Simulation summary

Ba2ZnCuP2 (P-6m2) / DFT (LDA) / magnetic moment: 0.00 μB/atom
Fe3CoPt2 (P4/mmm) / DFT (r2SCAN) / volume: 13.1 Å³/atom
LiO2Cl (C2/c) / DFT (r2SCAN) / transverse speed of sound in a polycrystal: 2.506 km/s / elastic Debye temperature: 363.0 K
Ti3WRu4 (P4/mmm) / PET-OMat-S (machine-learned potential) / lowest optical phonon at the zone centre (negative if imaginary): 76.99 cm⁻¹
Rb2CdCl4 (I4/mmm) / hybrid DFT (HSE06) / calculated band gap: 4.56 eV
TaNb2V3Mn6 (Cmmm) / hybrid DFT (HSE06) / density of states within about 0.4 eV of the Fermi level: 0.220 states/eV per atom / highest zone-centre vibration of the computed cell: 370.0 cm⁻¹
Cd3ZnS3Te (Pm) / DFT (r2SCAN) / calculated smallest direct gap: 1.243 eV
Hg2SnSiP4 (I-4) / N12 / electron effective mass: 0.08 m_e
InSnS3 (P-31m), lattice fixed to that of InGeS3 / rVV10 / lowest optical phonon at the zone centre (negative if imaginary): 41.79 cm⁻¹
Lu3NbN4 (Cmmm) / SevenNet-0 (machine-learned potential) / volume: 12.6 Å³/atom
In4B2As3Sb3 (P3m1) / TM / calculated band gap: 0.00 eV
Ga3AlP2Sb2 (P3m1), +2% uniaxial strain along [11-20] / optPBE-vdW / density of states within about 0.2 eV of the Fermi level: 0.060 states/eV per atom / energy relative to the unstrained cell: 2.521 meV/atom / uniaxial stress, positive in tension: 1.595 GPa
Sr2Rh3Sn (R-3m) / hybrid DFT (HSE06) / calculated band gap: 0.00 eV
ScAgO (P4/nmm) / AM05 (remark: without LO-TO splitting) / highest zone-center phonon: 589 cm-1
Ga2Al3P5 (Imm2) / DFT-PBEsol / bulk modulus: 86 GPa
BaSnO3 (Cmcm) / GW (G0W0@PBEsol) / calculated band gap: 3.46 eV [expt.: BaSnO3 (cubic perovskite, Pm-3m): band gap = 3.17 eV (single crystal, 5 K, optical absorption)]